First-principles data

Ga4Ca2Se7S (Pm) by GGA-PBEsol → mean high-frequency relative permittivity 7.336, static refractive index n(0) averaged over directions 2.708
wurtzite GaN (P63mc), +3% biaxial strain in the (10-10) plane, other dimensions held by HSE (remark: without LO-TO splitting) → ω_max(Γ) 649 cm-1; vs experimental value: unstrained GaN (P63mc): highest zone-centre phonon = 692 cm⁻¹ (300 K, inelastic x-ray scattering)
AuAsO2 (P2_1/m), -1.6% (001) biaxial strain by GGA-PBEsol → maximum first-shell bond length around gold 2.067 Å, out-of-plane strain ε⊥ for the (001) orientation 1.980 %
AlSb (P63/mmc), +2% biaxial strain in the (0001) plane by GGA-PBEsol → lowest zone-centre optic mode frequency (negative when imaginary) 107.3 cm-1
GaInSc2O6 (P-3m1), -1% axial strain in the [0001] direction by vdW-DF-C09 → theoretical energy gap 2.1 eV
HPbSeCl (C2/m) by HSE → theoretical energy gap 2.4 eV
GaCrS3 (Cmc2_1) by optPBE-vdW → mean atomic volume 20 Å^3/atom
SnMoW (I4/mmm), pressurized to 1.5 GPa by r²SCAN → length of lattice vector a 3.188 Å, cell length c 21.87 Å, mass per unit volume 11.91 g/cm3, mean nearest-neighbour (NN) spacing 2.727 Å, shortest Sn–neighbor distance in the first coordination shell 2.836 Å, maximum first-shell bond length around tin 3.230 Å
RbCdIrBr5Cl (P1) by HSE → average bond length from Br to its 2 closest atoms 2.635 Å
GaCuBa (P-6m2) by SevenNet-l3i5 (machine-learned potential) (remark: doubtful: it relaxed to a cell whose proportions differ from the given one's by over 8%) → ΔHf -0.2 eV/atom
Bi2SrO6 (P-31m) by HSE → theoretical direct band gap 3.009 eV
Nb2CaO6 (C2/m), -0.5% (001) biaxial strain by HSEsol → theoretical energy gap 5.3 eV
Al4PAs3 (Pmm2) by AM05 → effective mass of electrons 0.30 m₀
PdIrYLa (F-43m) by OFR2 → average DOS within approximately ±0.2 eV of the Fermi level 0.563 states/eV per atom, mean Fermi speed 5.722 10⁵ m/s
SnCo2Mn (Fm-3m), +1.5% axial strain in the [110] direction by SevenNet-l3i5 (machine-learned potential) → mean atomic volume 13 Å^3/atom; vs experimental value: unstrained SnCo2Mn (Fm-3m): volume = 13.57 Å³/atom (diffraction)
MgCdHg3S5 (R3m), -1.5% biaxial strain in the (10-10) plane by BEEF-vdW → strain energy per atom 2.694 meV/atom, mean in-plane stress σ∥ (positive = tensile) -1.019 GPa